According to r2SCAN, the (103) surface of NiCu2Be2 in P4/mmm has an E$_{vac}$ − E$_F$ of 4.64 eV. According to r2SCAN, ThNi in Cmcm (remark: the magnetic order is undecided) has a total magnetic moment per atom of 0.07 μ_B/atom. At the r²SCAN+rVV10 level, CsMo$_3$Se$_3$ in P6$_3$/m shows a V/N of 25.4 Å³/atom. According to r2SCAN, Pm8Al3N6 in P2/m has a shear modulus G of 71 GPa and an elastic modulus of 176 GPa. At the r²SCANh level, KMo$_2$O$_5$ in P$\bar{1}$ shows a ρ of 5.05 g cm⁻³ and a ΔE vs. competing phases of 137 meV per atom. At the r²SCAN+U+rVV10 level, Mn$_{13}$Ge$_2$I$_{24}$ in P$\bar{3}$1c shows a ρ of 4.96 g cm⁻³ and a ΔE vs. competing phases of 99 meV per atom. At the r2SCAN level, YIn$_2$(PO$_4$)$_3$ in Imma shows an E$_f$ of -2.57 eV per atom. According to HSE06, In3GaO6 in R3 has a calculated direct band gap of 3.13 eV, a calculated SOC-corrected band gap of 3.06 eV, a ρ of 7.16 g cm⁻³ and a ΔE vs. competing phases of 53 meV per atom. According to PBEsol, NiCo$_4$Te$_{10}$ in C2/m has an E$_f$ of -0.23 eV per atom. At the the study of a defect in HSE06 (on r²SCAN's structures) level, a Ga dopant on a Be site (GaBe) in ZnBeSi$_2$N$_4$ in Pc shows a HSE06 gallium donor ionization energy of 0.81 eV, an acceptor transition level of the defect above the valence band maximum (HSE06) of 5.22 eV and a distance of the deepest charge transition level from the closer band edge, calculated with HSE06 of 0.81 eV. At the r²SCAN+rVV10 level, Na6Mg(SO4)4 in P1 shows a ΔE vs. competing phases of 29 meV per atom. At the r2SCAN level, Fe4ZnGa in C2/m shows a ρ of 8.15 g cm⁻³, a ΔE vs. competing phases of 29 meV per atom, an energy of cohesion of 3.89 eV per atom and a total DOS at the Fermi energy of 0.33 per eV per atom. According to r2SCAN, SrMnGe in P4/nmm has an E$_f$ of -0.58 eV per atom. According to r²SCAN+rVV10, CsHf$_2$As$_3$ in P$\bar{3}$m1 has a ρ of 7.84 g cm⁻³, a ΔE vs. competing phases of -12 meV per atom, an energy of cohesion of 4.89 eV per atom and a total DOS at the Fermi energy of 0.20 per eV per atom. At the G0W0 with the Wannier-Mott model (from r²SCAN) level, Sc$_3$IrS$_6$ in Fdd2 (remark: with the binding by the Wannier-Mott model) shows a calculated optical bandgap at the G0W0/BSE level of 2.38 eV and a lowest direct exciton energy (G0W0+BSE) of 2.38 eV. At the r2SCAN level, CsPtGa$_4$Ge$_2$ in P4/mmm shows a V/N of 23.4 Å³/atom. At the HSE06 level, Sr$_3$Ga$_2$As$_2$S$_2$ in R$\bar{3}$m shows a calculated direct band gap of 0.93 eV and a calculated SOC-corrected band gap of 0.87 eV. At the HSE06 level, bismuthinite (Bi2S3) in Pnma shows a calculated E$_{gap}$ of 1.98 eV. In experiments on it, the band gap is 1.25 eV (orthorhombic). According to HSE06, dicalcium germanate (Ca$_2$GeO$_4$) in Pbam has an E$_f$ of -2.50 eV per atom. According to PBEsol, SrHfZrOs$_3$PtAl$_2$ in Pmmn has a total magnetic moment per atom of 0.00 μ_B/atom. At the PBEsol level, zirconium(III) nitride (ZrN) in P6$_3$/mmc shows a bulk modulus B of 267 GPa. In experiments on ZrN (Fm-3m), the bulk modulus is 248 GPa. According to r²SCAN, against HSE06's band edges, H at an interstitial site ($\mathrm{H_{i}}$) in BaAu$_2$O$_4$ in I4$_1$/a has a defect donor level below the conduction band edge of 0.89 eV, an E$_A$ − E$_V$ of 2.81 eV, a trap depth of the deepest defect level, relative to the nearest band edge of 0.89 eV and a defect formation energy of the +1 hydrogen interstitial at the valence band edge with respect to gaseous H$_2$ of -0.85 eV. At the PBEsol level, Ba$_2$Sr$_3$Sc$_4$Rh$_2$Si$_2$O$_{10}$ in I4/mmm shows an E$_f$ of -2.77 eV per atom. At the r2SCAN level, LaBiMg6O9 in P-1 shows a bulk modulus B of 92 GPa.